{"formula": "Hf-Sn compound Hf₄Sn₃", "sg": "P6/mmm", "xc": "PET-OMat-S (machine-learned potential)", "formation enthalpy [eV per atom]": -0.07}
{"formula": "tungsten oxide W₃O₈", "sg": "Cmmm", "case": "biaxial ε_∥ = +1.5%, (001) plane", "xc": "DFT (PBE)", "calculated band gap E_g [eV]": 0.00}
{"formula": "gallium sulfide GaS", "sg": "R-3m", "case": "+2.4% biaxial (0001) strain at constant perpendicular cell length", "xc": "PBE+D3(BJ)", "electron band mass [m_e]": 0.17}
{"formula": "Fe-Co-Pt compound Fe₂Co₃Pt", "sg": "Cmmm", "case": "biaxial ε_∥ = +0.8%, (100) plane", "xc": "DFT (PBEsol)", "net magnetization [Bohr magnetons per atom]": 1.82}
{"formula": "copper iron selenide Cu₅FeSe₆", "sg": "P3m1", "case": "biaxial ε_∥ = +1.5%, (0001) plane", "xc": "DFT (PBEsol)", "out-of-plane strain normal to (0001) [%]": -1.040}
{"formula": "CSi₉", "sg": "I-4", "xc": "DFT (PBEsol)", "remark": "without LO-TO splitting", "ω_max(Γ) [cm^-1]": 695}
{"formula": "ordered HgSe₀.₄Te₀.₆", "sg": "Cm", "xc": "PET-OMAD-S (machine-learned potential)", "Hill-averaged shear modulus G_H [GPa]": 12.57, "E_VRH [GPa]": 34.38}
{"formula": "K2SnCl6", "sg": "Fm-3m", "case": "at 1 GPa", "xc": "CHGNet 0.3.0 (machine-learned potential)", "remark": "without LO-TO splitting", "ω_max(Γ) [cm^-1]": 314, "experiment": "K2SnCl6 (Fm-3m) at ambient pressure: highest zone-centre phonon 322 cm⁻¹ (powder, Raman spectroscopy)"}